DFT results

formula  symmetry  case  functional  remark  result  lab value
SrIrNiZn  R3m  -  LDA (VWN)  -  electronic density of states near the Fermi level (within about 0.4 eV) 0.688 states/eV per atom  -
V4Al5 intermetallic  #139  vanadium-site W (W_V), substituted fraction x = 1/12  HSE06  -  substitution energy E_sub 0.60 eV  -
zirconium titanium niobium nitride ZrTiNbN3  #107  -  PET-OMat-S (machine-learned potential)  -  lowest zone-center optical phonon frequency (negative if imaginary) 131.3 cm-1  -
La4RuAu intermetallic  #15  (100) surface plane, t_film = 8.3 Å  vdW-DF2  doubtful: it includes the strain energy of another functional's geometry  γ_surf 0.86 J/m^2  -
hafnium indium selenide HfInSe2  #160  (11-20) surface plane, t_film = 7.2 Å  LDA  -  γ_surf 0.81 J/m^2  -
V4AuC2S  #187  (11-20) surface plane, t_film = 7.5 Å  HSE06  -  electronic density of states near the Fermi level (within about 0.2 eV) 0.349 states/eV per atom  -
Pt3Ni4 intermetallic  #166  -  PBEsol  without LO-TO splitting  maximum zone-center phonon frequency (no LO-TO splitting) 289 cm-1  -
indium gallium aluminum phosphide In2GaAl4P7  #44  neutral Ga on the P site (Ga_P) (next to 4 Al), 28-atom supercell, referenced to the pure elements  PET-OMat-S (machine-learned potential)  -  defect formation enthalpy ΔHf 3.26 eV  -
strontium rhodium boride SrRh2B2  #70  Sr-site Ba (Ba_Sr), substituted fraction x = 1/8  r²SCAN  -  substitution energy E_sub 0.66 eV  -
YMn2B2  I4/mmm  (100) surface, 3.4 Å film  PBEsol+SOC  -  computed bandgap 0.00 eV  -
LaRuSn  C2/m  (001) surface, 9.9 Å film  BLYP  -  work function 1.99 eV  -
CoZnSb  F-43m  neutral Co vacancy, 24-atom cell  MS-PBEl  -  electronic density of states near the Fermi level (within about 0.4 eV) 0.669 states/eV per atom  -
Ti2Mo3Si4  P21/c  Al substituting for Si (next to 4 Mo, 1 Si and 4 Ti), 1 in 16  r²SCAN  -  electronic density of states near the Fermi level (within about 0.4 eV) 0.646 states/eV per atom  -
AgInTe2  P3m1  -  MACE-MPA-0 (machine-learned potential)  -  V/N 35.2 A^3/atom  AgInTe2 (I-42d): volume = 33.02 Å³/atom (diffraction)
LaMn2SiN  #63  -  LDA  not the ground state  electronic density of states near the Fermi level (within about 0.4 eV) 0.710 states/eV per atom; spin polarization P close to the Fermi level -13.79 %; largest single-site spin moment (m_max) 1.510 μ_B  -
eulytine (Bi4Si3O12)  -  O-site H (H_O), substituted fraction x = 1/24  HSE06  -  computed max. energy gap near EF 2.883 eV; computed occupied-unoccupied gap 1.682 eV; total magnetization of the cell 1 μ_B; largest single-site spin moment (m_max) 0.182 μ_B  undoped Bi4Si3O12 (I-43d): optical gap = 4.35 eV (single crystal, transmission cut-off wavelength)
ordered In0.5Ga0.5Se0.125Te0.875  #6  neutral Ga monovacancy (V_Ga) (site 1 of 4), 32-atom supercell  r²SCAN+rVV10  -  computed max. energy gap near EF 0.616 eV; computed occupied-unoccupied gap 0.000 eV  -
zinc indium aluminum selenide Zn3InAlSe6  #146  -  r²SCAN  -  computed max. energy gap near EF 1.845 eV; computed occupied-unoccupied gap 1.845 eV  -
ordered Sn0.25Ge0.1875Si0.5625  #6  Sn-site Al (Al_Sn) (next to 2 Si and 2 Sn), substituted fraction x = 1/8  HSE06  doubtful: it includes the strain energy of another functional's geometry  substitution energy E_sub 0.24 eV  -
palladium telluride PdTe2  #205  Te-site Cl (Cl_Te), substituted fraction x = 1/16  r²SCAN  doubtful  substitution energy E_sub -0.09 eV  -
Sc4ZrAg5 intermetallic  #123  (110) surface plane, t_film = 4.7 Å  r²SCAN  -  γ_surf 1.28 J/m^2  -
AlB3N2P2  #8  2D sheet, 1-layer  r²SCAN+D3(BJ)  -  cleavage energy Ecl 0.38 J/m^2  -
tantalum iron arsenide TaFeAs  #62  Ta-site Mo (Mo_Ta), substituted fraction x = 1/8  PBEsol  -  substitution energy E_sub 0.81 eV  -
TaNbNi intermetallic  #70  -  MACE-MPA-0 (machine-learned potential)  without LO-TO splitting  maximum zone-center phonon frequency (no LO-TO splitting) 264 cm-1  -